Ti2TaIr3 in Pmma; r2SCAN meta-GGA; mean atomic volume: 15.3 Å³/atom
V17B36 in P6/mmm, no spin; r2SCAN meta-GGA; mean atomic volume: 7.8 Å³/atom
HfHo2Os4Re4Sc in P3m1, trigonal; r2SCAN meta-GGA; ΔHf: -0.36 eV per atom
AsFeO4 in C2221, orthorhombic; r2SCAN meta-GGA; mean atomic volume: 16.2 Å³/atom; vs experimental value: AsFeO4 (P21/c): volume 12.36 Å³/atom (diffraction)
ScIrMo2O8 in Immm; r2SCAN+U; ΔHf: -2.15 eV per atom
H3NaO4Si in R-3, rhombohedral; r2SCAN+rVV10; total (electronic + ionic) dielectric constant: 5.4
YBi3O6 in I-42m; PET-MAD corrected by r2SCAN+U, by classical dynamics; log₁₀ Dtr of O (or upper bound) at 1200 K for a vacancy fraction of 2% on its sublattice (classical MD, DFT-corrected potential): -6.24 cm²/s; log O-ion conductivity (or upper bound) at 1200 K with 2% O vacancies: -0.93 log₁₀ of S/cm
Ge4HfTa2Y2 in P41, tetragonal; r2SCAN meta-GGA; B0: 134 GPa
AgAlAs2Li2 in I-42d, tetragonal; HSE06 hybrid DFT; theoretical electronic band gap: 1.67 eV
zinc-blende SiSn; r2SCAN meta-GGA; theoretical electronic band gap: 0.77 eV
NaSiTe2 in P-1; r2SCAN+rVV10; mean atomic volume: 31.7 Å³/atom
Ge2O7Tb2 in P1, triclinic; r2SCAN+rVV10; mass per unit volume: 6.89 g/cm³; E_hull (compound itself excluded from the hull): 42 meV atom⁻¹
Al4Ni3O9 in C2/m, monoclinic; HSE06 hybrid DFT; HSE06 bulk modulus: 188 GPa; HSE06 shear modulus G: 103 GPa; elastic modulus E at the HSE06 level: 261 GPa
Mo8Si15Sb in P4mm; r2SCAN meta-GGA; shear modulus G: 178 GPa; Young's modulus: 417 GPa
CoOs3Si4Y2 in P-4m2, tetragonal; r2SCAN meta-GGA; mean atomic volume: 16.2 Å³/atom
MgTaRu2 in Fm-3m; r2SCAN meta-GGA; mass per unit volume: 11.24 g/cm³; E_hull (compound itself excluded from the hull): 11 meV atom⁻¹; cohesive energy Ec: 5.95 eV per atom; DOS at the Fermi level: 0.70 per eV per atom
KSe2 in I4/mcm, tetragonal; r2SCAN+rVV10; mass per unit volume: 3.60 g/cm³; E_hull (compound itself excluded from the hull): 119 meV atom⁻¹; cohesive energy Ec: 2.79 eV per atom; DOS at the Fermi level: 1.10 per eV per atom
AuBi9Nb4O36W4 in Pm, monoclinic; HSE06 hybrid DFT; theoretical Eg (direct): 2.54 eV
Mo3Te8W3 in R3, rhombohedral; r2SCAN+rVV10; B0: 43 GPa
N5Ti4 in I4/m, tetragonal; r2SCAN meta-GGA; mass per unit volume: 4.74 g/cm³; E_hull (compound itself excluded from the hull): 43 meV atom⁻¹; cohesive energy Ec: 6.47 eV per atom; DOS at the Fermi level: 0.22 per eV per atom
Ba6CoPd24Y6Zn8 in Pm-3m, cubic; r2SCAN meta-GGA (remark: the magnetic order is undecided); maximum atomic magnetic moment μ_max: 0.76 μ_B; net magnetization: 0.00 T; magnitude of the spin polarisation of the Fermi-level density of states: 9 %; lowest energy among non-FM spin configurations, referenced to FM: 3 meV per magnetic atom
AlFe2RuSc2 in Cmcm, orthorhombic, (010) surface; r2SCAN meta-GGA; vacuum work function: 3.70 eV
K2(NO2)(NO3) in Pmn21; r2SCAN meta-GGA; mass per unit volume: 2.03 g/cm³; E_hull (compound itself excluded from the hull): 11 meV atom⁻¹; cohesive energy Ec: 3.85 eV per atom
La2O2Te in I4/mmm, tetragonal, Sb-for-Te substitution (SbTe); the study of a defect (r2SCAN, along one configuration coordinate); full width at half-maximum (FWHM) of the defect-related PL band at 300 K: 0.36 eV; defect Huang-Rhys factor S: 18.3
Si5C5H2 in P3m1, trigonal, (01-12) surface; r2SCAN+rVV10 (remark: may be polar); surface energy: 2.54 J/m^2
Ag8As7GdO32SiSr7 in Cm, monoclinic; r2SCAN meta-GGA; mean atomic volume: 14.6 Å³/atom
CmGa15As16 in I-43m, cubic; r2SCAN meta-GGA; B0: 68 GPa
Cr2Ge3O18Sr6W in P-3m1, trigonal; r2SCAN meta-GGA; B0: 182 GPa
Ba2NbO4 in I4/mmm; r2SCAN+rVV10; shear modulus G: 57 GPa; Young's modulus: 149 GPa
OReTc in P63mc, hexagonal; r2SCAN meta-GGA; ΔHf: -0.58 eV per atom
AsNiSc2 in Pmc21, orthorhombic, (011) surface, spin polarization neglected; r2SCAN meta-GGA; surface energy: 1.48 J/m^2
chalcopyrite CuGaS2 in I-42d, tetragonal, (110) surface, slab: large; the study of adsorption in HSE06+D4 (starting from r2SCAN's structures); adsorption energy of hydrogen from HSE06 with the D4 dispersion correction: 0.74 eV